Calculated properties

According to r²SCAN, LaPS in Pnma (uniaxial strain ∥ [100]: -1.5%) has a reciprocal of the direction-averaged inverse hole effective mass of 2.187 m_0, an energy relative to the unstrained structure of 2.314 meV atom⁻¹ and a uniaxial stress (tension positive) of -2.087 GPa. According to WC, MoRu in R-3m has a cell volume per atom of 14.5 A^3/atom. At the SevenNet-l3i5 (machine-learned potential) level, Fe$_5$Co$_2$Pt$_2$Ni in P4mm (+2.4% biaxial strain in (100), no Poisson relaxation) shows an energy relative to the unstrained structure of 9.674 meV atom⁻¹ and an average in-plane stress (σ$_{xx}$ + σ$_{yy}$)/2 (tensile > 0) of 5.280 GPa. According to HSE, Mg$_2$Sc$_2$O$_5$ in P6$_3$/mmc (uniaxial strain ∥ [1-100]: -1.5%) has a theoretical energy gap of 4.54 eV. At the r²SCAN level, KLiNb2S6 in R3 shows a cell volume per atom of 25.9 A^3/atom. According to GGA-PBEsol, Be2HgZn2Se5 in R3m has a cell volume per atom of 21.4 A^3/atom. According to vdW-DF-cx, Ta$_2$W$_3$ in R-3m (uniaxial strain ∥ [0001]: -1.5%) has a DOS within ~0.2 eV of E$_F$ of 0.505 states/eV per atom, an energy relative to the unstrained structure of 3.425 meV atom⁻¹ and a uniaxial stress (tension positive) of -4.617 GPa. According to LDA, Ce$_3$Te$_4$ in I-43d has a DOS within ~0.4 eV of E$_F$ of 3.592 states/eV per atom, a spin polarization near the Fermi level of 74.48 % and a largest local magnetic moment (spin contribution) of 1.042 μB. When Ce3Te4 (I-43d) is measured, the ordered moment is 0.66 μB (for Ce, 1.5 K, neutron powder diffraction). According to HSE, In$_4$GaAlN$_3$As$_3$ in Cm (at 15 gigapascals) has a theoretical energy gap of 0.00 eV. At the r²SCAN level, Zr$_5$Al$_3$ in I4/mcm (uniaxial strain ∥ [001]: -2.25%) (remark: doubtful: the average over energy may be far from the value at the Fermi level itself, and can even change the other way) shows a DOS within ~0.4 eV of E$_F$ of 1.033 states/eV per atom. According to mTASK, PoSe$_2$ in C2/m has an electron band mass of 0.18 m_0. According to r²SCAN, Sn$_3$Te in P4/mmm (remark: doubtful) has a DOS within ~0.2 eV of E$_F$ of 0.446 states/eV per atom and a mean carrier speed at the Fermi energy of 8.193 10⁵ m/s. According to EAM (force field), Fe$_4$Pd$_3$Ni in I4/mmm (biaxial ε$_∥$ = -1.6%, (001) plane) has an energy relative to the unstrained structure of 2.418 meV atom⁻¹ and an average in-plane stress (σ$_{xx}$ + σ$_{yy}$)/2 (tensile > 0) of -2.002 GPa. According to rVV10, C$_8$H$_{32}$B$_6$CrO$_2$ in P2$_1$/c (remark: not the ground state; doubtful: the run may have ended in a false, metastable or unconverged electronic or spin state) has a cell volume per atom of 7.9 A^3/atom. Measurements on it find a volume of 8.84 Å³/atom (193 K, diffraction). At the AM05 level, CsLi2Cl3 in P-4m2 (on the lattice of CsLi2Br3) shows an electron band mass of 0.46 m_0. According to r2SCAN+D3(BJ), ordered Sr$_{0.5}$Ca$_{0.5}$O in R-3m (+2% biaxial strain in (0001), no Poisson relaxation) has a theoretical direct gap E$_g$,dir of 4.182 eV. According to r2SCAN+D4, LaAuCu$_2$ in Cmcm has a DOS within ~0.2 eV of E$_F$ of 0.509 states/eV per atom. According to optPBE-vdW, cubic BaFeO$_3$ in Pm-3m (uniaxial strain ∥ [111]: +1.2%) has a DOS within ~0.2 eV of E$_F$ of 0.251 states/eV per atom, a spin polarization near the Fermi level of -20.83 %, a largest local magnetic moment (spin contribution) of 2.858 μB, an energy relative to the unstrained structure of 1.380 meV atom⁻¹ and a uniaxial stress (tension positive) of 3.085 GPa. At the GGA-PBEsol level, FeAl in R-3m (remark: not the ground state) shows a DOS within ~0.2 eV of E$_F$ of 0.643 states/eV per atom, a mean carrier speed at the Fermi energy of 4.032 10⁵ m/s, a spin polarization near the Fermi level of -38.09 %, a largest local magnetic moment (spin contribution) of 1.983 μB and a total energy with respect to the Pnma structure of 117.0 meV atom⁻¹. Measurements on FeAl (Pm-3m) find an ordered moment of 0 μB (for Fe). According to MACE-MPA-0 (machine-learned potential), Cu2GeSn3O6 in Cm has a frequency of the lowest Γ-point optical mode (negative values denote imaginary frequencies) of 63.12 cm^-1. According to GGA-PBEsol, Cr$_3$GaC$_2$ in P6$_3$/mmc has a bulk elastic modulus of 204 GPa. According to GGA-PBEsol, KNaZn$_3$O$_4$ in Cm (biaxial ε$_∥$ = +1.5%, (001) plane) has an electron band mass of 0.25 m_0. According to GGA-PBEsol, ScOF in R-3m has a C$_{33}$ of 174.8 GPa, a C$_{44}$ of 104.4 GPa, a Poisson's ratio (Hill) of 0.318, a longitudinal acoustic velocity (polycrystalline average) of 7.665 km/s, a transverse acoustic velocity v$_T$ in polycrystalline form of 3.964 km/s and an elastic-constant Debye temperature T$_D$ of 599.4 K. According to PET-OMat-S (machine-learned potential), Sr$_2$Fe$_2$BiSbN in Cm has a Hill-averaged shear modulus G$_H$ of 21.90 GPa, a Young's modulus E in the Hill approximation of 57.72 GPa, a Poisson's ratio (Hill) of 0.318, a longitudinal acoustic velocity (polycrystalline average) of 3.509 km/s, a transverse acoustic velocity v$_T$ in polycrystalline form of 1.813 km/s and an elastic-constant Debye temperature T$_D$ of 214.1 K. According to r²SCAN, Pd$_5$CuIn$_4$ in P4/mmm has a lattice parameter a of 3.226 Å, a cell length c of 15.98 Å, a D$_{calc}$ of 10.53 g/cm^3 and an average nearest-neighbor distance of 2.770 Å. At the PET-OMAD-S (machine-learned potential) level, PtLi8 in I4/mmm shows a cell volume per atom of 16.7 A^3/atom. According to r2SCAN+D3(BJ), BiS$_2$ in C2/m (uniaxial strain ∥ [001]: -0.8%) has an electron band mass of 0.43 m_0. According to r²SCAN, Ca$_2$MgCu$_4$Ga$_3$ in P-4m2 has a DOS within ~0.2 eV of E$_F$ of 0.432 states/eV per atom. At the LDA level, C$_8$H$_6$N$_2$S$_6$ in P2$_1$/c (at 0.5 gigapascals) shows a theoretical energy gap of 0.51 eV. At the HSE level, FeGa$_4$ in P4/mmm (remark: doubtful) shows an E$_{form}$ of 0.03 eV/atom. At the r²SCAN level, Mn2Co4SiGe in P4/mmm shows a cell volume per atom of 11.2 A^3/atom. According to HSEsol, La$_4$RhZn$_3$ in Pmm2 has a DOS within ~0.2 eV of E$_F$ of 0.688 states/eV per atom.